Calculated properties

| Compound | Space group | System | Theory | Atomic volume [Å³ per atom] | observed |
|---|---|---|---|---|---|
| yttrium niobium phosphide (YNbP2) | R-3m | - | r2SCAN+SOC | 19.0 | - |
| Sr3CaO4 | Cmmm | - | r2SCAN | 16.3 | - |
| NbTaMo4 intermetallic | P3m1 | - | BEEF-vdW | 16.6 | - |
| La2O2Te | I4/mmm | uniaxial strain ∥ [110]: +1.5% | PBEsol | 21.7 | unstrained La2O2Te (I4/mmm): volume = 22.26 Å³/atom (diffraction) |
| NbNi3 | Fmmm | - | HSE06 | 11.9 | NbNi3 (Pmmn): volume = 12.44 Å³/atom (diffraction) |
| CsKPdCl4 | Pmmm | +1.5% biaxial strain in the (001) plane | PET-MAD-S 1.6 (machine-learned potential) | 33.8 | - |
| HfSnPtS6 | P312 | - | r2SCAN+rVV10 | 22.2 | - |
| W2Ag intermetallic | Fmmm | - | PET-OMAD-S (machine-learned potential) | 16.0 | - |
| SnMg3O4 | P-4m2 | - | r2SCAN+rVV10 | 13.4 | - |
| ScAgCd2 intermetallic | Fm-3m | -0.8% (111) biaxial strain | r2SCAN | 19.4 | - |
| Ti2GaN | R-3m | at 5 GPa | PBEsol | 12.3 | - |
| AlIn6P6Sb | R3m | - | HSE06 | 26.1 | - |
| potassium titanium ruthenium oxide (K2TiRuO6) | Fm-3m | - | PBEsol | 11.5 | - |
| LiI | P63mc | - | r2SCAN | 32.7 | LiI (Fm-3m): volume = 27.00 Å³/atom (diffraction) |
| BaSi2 | P4332 | +0.5% uniaxial strain along [001] | HSE06 | 25.3 | unstrained BaSi2 (P-3m1): volume = 25.20 Å³/atom (diffraction) |
| WNa3O3F3 | R3 | uniaxial strain ∥ [0001]: +2.4% | LDA | 12.7 | - |
| CsC2N2Br | R-3m | - | r2SCAN | 34.0 | - |
| LiRh intermetallic | P-6m2 | - | HSE06 | 12.9 | - |
| rhodium boride (Rh2B3) | P63/mmc | - | SCAN+rVV10 | 9.6 | - |
| Cd2Pb2S3Te | Pm | - | PBEsol | 29.3 | - |
| Al3PSb2 | I-4m2 | - | PET-OMat-S (machine-learned potential) | 26.8 | - |
| GeSe2O6 | P21/c | - | r2SCAN | 14.2 | - |
| GeCu2O4 | C2/c | -1.2% uniaxial strain along [100] | PBEsol | 11.0 | - |
| yttrium palladium arsenide (YPdAs) | P63mc | - | WC | 19.4 | - |